BiBaK [P-62m]; HSE; volume 42.9 Å³ per atom
InGa5AsSb5 [P3m1], on the lattice of InAl5AsSb5; WC; computed band gap 0.00 eV
SrCaRh2O6 [C2/m]; GGA-PBEsol; computed band gap 0.00 eV
Pt3Fe3Mn2 [R3m], at 6 GPa; GGA-PBEsol; computed band gap 0.00 eV
Co7Zr [P-6m2]; r²SCAN; net magnetic moment 1.22 μB per atom
Pd7Ge [Fm-3m], under biaxial strain of +1.2% in the (001) plane; rSCAN; density of states within about 0.2 eV of the Fermi level 1.233 states/eV per atom
1T-SnSe2; r²SCAN (remark: doubtful: it includes the strain energy of another functional's geometry); formation energy -0.42 eV per atom [observed: formation enthalpy -125 kJ/mol (298 K)]
Sr2Ca2AsBiO [I4mm]; HSE06+BSE; median energy of the optical transitions 3.521 eV
ZrZnPbAl [Pmmm]; MS-B86bl; formation energy -0.17 eV per atom
SnZrS2Se2 [Cm], under biaxial strain of +1.5% in the (010) plane; r²SCAN (remark: doubtful: the gap is so narrow that the bands may be crossed or inverted); computed smallest direct gap 0.146 eV
hexagonal-diamond Ge, under biaxial strain of +1.5% in the (11-20) plane; MS-PBEl; volume 23.8 Å³ per atom [observed: unstrained Ge (Fd-3m): volume 22.64 Å³/atom (298 K, diffraction)]
Ga2Fe3Re3 [Pmmm], in the unit cell of Mn3Fe3Ga2; GGA-PBEsol; mean distance to the nearest neighbour 2.462 Å; mean distance from the Re site to its 12 nearest neighbours 2.557 Å